{"compound": "beta-MoSi2", "space_group": "P6222", "system": "+3.6% biaxial strain in the (0001) plane, other dimensions held", "method": "PBEsol", "remark": "without LO-TO splitting", "top zone-centre optical mode [cm^-1]": 392, "experiment": "unstrained MoSi2 (I4/mmm): highest zone-centre phonon = 440 cm⁻¹ (Raman scattering)"}
{"compound": "magnesium silicon phosphide", "space_group": "P3m1, trigonal", "method": "AM05", "remark": "without LO-TO splitting", "top zone-centre optical mode [cm^-1]": 539}
{"compound": "As2CdSrZn", "space_group": "P3m1, trigonal", "system": "(0001)-plane biaxial strain: +3%, cell clamped out of plane", "method": "SevenNet-l3i5 (machine-learned potential)", "remark": "without LO-TO splitting", "top zone-centre optical mode [cm^-1]": 154}
{"compound": "Ag4BaLa", "space_group": "F-43m, cubic", "method": "PET-MAD-S 1.6 (machine-learned potential)", "remark": "without LO-TO splitting", "top zone-centre optical mode [cm^-1]": 148}
{"compound": "manganese monoxide", "space_group": "P4_2/mmc, tetragonal", "method": "PBEsol", "remark": "not the ground state; without LO-TO splitting", "top zone-centre optical mode [cm^-1]": 622, "experiment": "MnO (rhombohedrally distorted rock salt, type-II antiferromagnetic, Fm-3m): highest zone-centre phonon = 293.6 cm⁻¹ (single crystal, 4.3 K, inelastic neutron scattering)"}
{"compound": "aluminum nitride", "system": "+2% strain along the [0001] axis, no transverse cell relaxation", "method": "PBEsol", "remark": "without LO-TO splitting", "top zone-centre optical mode [cm^-1]": 696, "experiment": "AlN (F-43m): highest zone-centre phonon = 646 cm⁻¹ (film, infrared spectroscopic ellipsometry)"}
{"compound": "Al5Sn2", "space_group": "I4/mmm, tetragonal", "method": "SevenNet-l3i5 (machine-learned potential)", "remark": "without LO-TO splitting", "top zone-centre optical mode [cm^-1]": 259}
{"compound": "BaPb3", "space_group": "Pm-3m, cubic", "method": "LDA", "remark": "without LO-TO splitting", "top zone-centre optical mode [cm^-1]": 119}
{"compound": "Mg7PbSe6Te2", "space_group": "Amm2, orthorhombic", "method": "PET-OMat-S (machine-learned potential)", "remark": "without LO-TO splitting", "top zone-centre optical mode [cm^-1]": 294}
{"compound": "B2 AuTi", "method": "EAM (force field)", "remark": "without LO-TO splitting", "top zone-centre optical mode [cm^-1]": 183}
{"compound": "NbSi4W", "space_group": "F222, orthorhombic", "method": "PET-OMat-S (machine-learned potential)", "remark": "without LO-TO splitting", "top zone-centre optical mode [cm^-1]": 433}
{"compound": "L12 AuPd3", "space_group": "Pm-3m, cubic", "system": "(110)-plane biaxial strain: +2%, cell clamped out of plane", "method": "EAM (force field)", "remark": "without LO-TO splitting", "top zone-centre optical mode [cm^-1]": 174}
{"compound": "alpha2-GaTi3", "system": "under uniaxial strain of +1.5% in the [11-20] direction", "method": "r²SCAN", "remark": "without LO-TO splitting", "top zone-centre optical mode [cm^-1]": 292}
{"compound": "CuTa", "space_group": "R-3m, rhombohedral", "method": "MACE-MPA-0 (machine-learned potential)", "remark": "without LO-TO splitting", "top zone-centre optical mode [cm^-1]": 170}
{"compound": "NaSbSeTe", "space_group": "R3m, rhombohedral", "method": "PBEsol", "remark": "without LO-TO splitting", "top zone-centre optical mode [cm^-1]": 178}
{"compound": "AsSb3", "space_group": "R-3m, rhombohedral", "system": "+3% equibiaxial strain in (0001)", "method": "LDA", "remark": "without LO-TO splitting", "top zone-centre optical mode [cm^-1]": 161}
{"compound": "wurtzite aluminium phosphide", "space_group": "P6_3mc, hexagonal", "system": "-2.4% equibiaxial strain in (11-20)", "method": "WC", "remark": "without LO-TO splitting", "top zone-centre optical mode [cm^-1]": 453}
{"compound": "ZrTe2", "system": "sheet", "method": "r²SCAN", "remark": "without LO-TO splitting", "top zone-centre optical mode [cm^-1]": 217}
{"compound": "ordered Si0.5Ge0.5", "space_group": "Cm, monoclinic", "system": "at a pressure of 1 GPa", "method": "MACE-MPA-0 (machine-learned potential)", "remark": "without LO-TO splitting", "top zone-centre optical mode [cm^-1]": 411, "experiment": "Si0.5Ge0.5 (diamond-type random alloy, Fd-3m): highest zone-centre phonon = 490 cm⁻¹ (film, 300 K, Raman scattering)"}
{"compound": "Mg2GaVP4", "space_group": "I-4", "system": "-1% biaxial strain in the (100) plane", "method": "PBEsol", "remark": "without LO-TO splitting", "top zone-centre optical mode [cm^-1]": 422}
{"compound": "HfTa", "space_group": "P4/mmm, tetragonal", "method": "MACE-MPA-0 (machine-learned potential)", "remark": "without LO-TO splitting", "top zone-centre optical mode [cm^-1]": 85}
{"compound": "Co3Fe4Mn", "space_group": "Cmmm, orthorhombic", "method": "MACE-MPA-0 (machine-learned potential)", "remark": "without LO-TO splitting", "top zone-centre optical mode [cm^-1]": 262}
{"compound": "AgMo7", "space_group": "Im-3m, cubic", "method": "SevenNet-0 (machine-learned potential)", "remark": "without LO-TO splitting", "top zone-centre optical mode [cm^-1]": 195}
{"compound": "ScIn7N8", "space_group": "C2/m", "method": "GFN1-xTB (tight binding)", "remark": "without LO-TO splitting", "top zone-centre optical mode [cm^-1]": 558}